Computed values

Q: What does PET-OMat-S (machine-learned potential) give for Al5Mn6Ge in Cmmm?
A: The mean atomic volume is 12.6 Å³/atom.

Q: What does rigid-ion Morse (force field) give for Ni2SiO4 in Fd-3m (-1% uniaxial strain along [111])?
A: The mean atomic volume is 9.4 Å³/atom.
Measurements on unstrained Ni2SiO4 (Fd-3m) find a volume of 9.30 Å³/atom (293 K, diffraction).

Task: estimate the PET-OMat-S (machine-learned potential) result for GeBi2Se4 in R-3m (+1.6% biaxial strain in the (0001) plane).
Answer: mean atomic volume 26.7 Å³/atom

Q: What does r²SCAN give for InNbO4 in P2/c (-1% biaxial strain in the (001) plane)?
A: The mean atomic volume is 12.0 Å³/atom.
In experiments on unstrained InNbO4 (P2/c), the volume is 11.96 Å³/atom (diffraction).

Task: estimate the r²SCAN result for NiAs-type SnPt in P63/mmc.
Answer: mean atomic volume 20.4 Å³/atom
Measurements on SnPt (P63/mmc) find a volume of 19.91 Å³/atom (diffraction).

Q: What does DFT-LDA give for CH5NS2 in Pc (at 4 GPa)?
A: The mean atomic volume is 9.9 Å³/atom.

Q: What does PET-MAD-S 1.6 (machine-learned potential) give for Cu4La4O4SSe3 in P4mm (+1.6% uniaxial strain along [110])?
A: The mean atomic volume is 17.8 Å³/atom.

Q: What does PET-OMAD-S (machine-learned potential) give for gamma-Ge3N4 in Fd-3m (-1.6% biaxial strain in the (110) plane)?
A: The mean atomic volume is 9.7 Å³/atom.

Q: What does SevenNet-l3i5 (machine-learned potential) give for LuScCu2O2Se2 in P4mm?
A: The mean atomic volume is 15.6 Å³/atom.

Task: estimate the r²SCAN result for InAg2SeS2 in Cc (+2% biaxial strain in the (001) plane).
Answer: mean atomic volume 25.4 Å³/atom

Q: What does PET-OMAD-S (machine-learned potential) give for Nb4Au in Fmmm (+1.2% uniaxial strain along [001])?
A: The mean atomic volume is 17.4 Å³/atom.

Q: What does mBEEF give for Zn3Nb4 in P6/mmm?
A: The mean atomic volume is 15.8 Å³/atom.